Simulation summary

According to GLLB-SC, zincblende MgTe (biaxially strained by -1% in the (111) plane) has a calculated band gap Eg of 4.5 eV. As measured, unstrained MgTe (F-43m) has a band gap of 3.67 eV (2 K).